Sc2SnTe5 in C2/m; r2SCAN+rVV10; volume: 31.2 Å³/atom
BaAu3GaS4 in Pnna; r²SCAN; volume: 26.3 Å³/atom
Mn3As2 in P-3m1; r²SCAN; volume: 18.6 Å³/atom
CoPd2ZrO6 in P2/m; r2SCAN+U; volume: 11.5 Å³/atom
Nb3InBi in P4/nmm; r2SCAN+rVV10; volume: 21.2 Å³/atom
Zn3Ti2N4 in R3m; r²SCAN; volume: 12.1 Å³/atom
NdAlBi2 in P-1; r2SCAN+rVV10; volume: 27.9 Å³/atom
Ce3EuErN5 in P21/m; r²SCAN; volume: 15.9 Å³/atom
RbNaCoMnSe3 in P212121; r²SCAN; volume: 26.1 Å³/atom
Ni2Pd5Sn in P4/mmm; r²SCAN; volume: 14.5 Å³/atom
Ba5C2F2 in Cm; r²SCAN; volume: 34.9 Å³/atom
BiSb2S5 in C2; r2SCAN+rVV10; volume: 25.2 Å³/atom
CuAl3O5 in P-1; r²SCAN; volume: 9.3 Å³/atom
VMo2Ge2 in P4/mbm; r²SCAN; volume: 15.1 Å³/atom
AuCAs in P-1; r2SCAN+rVV10; volume: 16.5 Å³/atom
Pt2IrO6 in Pmma, no spin; r²SCAN; volume: 10.8 Å³/atom
MoSi2O6 in C2/m, no spin; r2SCAN+rVV10; volume: 12.2 Å³/atom
SrCoMnN2 in Pc; r²SCAN; volume: 13.1 Å³/atom
PdScAlTe5 in C2/m, no spin; r2SCAN+rVV10; volume: 29.1 Å³/atom
Na3TbHfO5 in C2/c; r²SCAN; volume: 13.0 Å³/atom
NiCr3O6 in P-1; r2SCAN+U; volume: 9.7 Å³/atom
RbNaO in P4/nmm; r²SCAN; volume: 17.8 Å³/atom
PdPtCu2 in Fm-3m; r²SCAN; volume: 13.3 Å³/atom
Ni6PdPt in Fm-3m; r²SCAN; volume: 11.8 Å³/atom
PdSnGe in Cmce; r²SCAN; volume: 19.6 Å³/atom
CrSi2 in I4/mmm; GGA-PBEsol; volume: 11.6 Å³/atom [lab value: CrSi2 (P6422): volume = 12.02 Å³/atom (diffraction)]
YCu3Sb3 in P4/nmm; r2SCAN+rVV10; volume: 19.9 Å³/atom
Cu4CrSe5 in P3m1; r2SCAN+rVV10; volume: 19.5 Å³/atom
Zr3Nb2Sn2Si in P63/mmc; r²SCAN; volume: 20.2 Å³/atom
Zr2Fe2Sn in P4/mbm; GGA-PBEsol; volume: 17.0 Å³/atom
Mg3WP4 in P-1; r2SCAN+rVV10; volume: 18.0 Å³/atom
CuMoTe2S6 in Pm; r2SCAN+rVV10; volume: 24.4 Å³/atom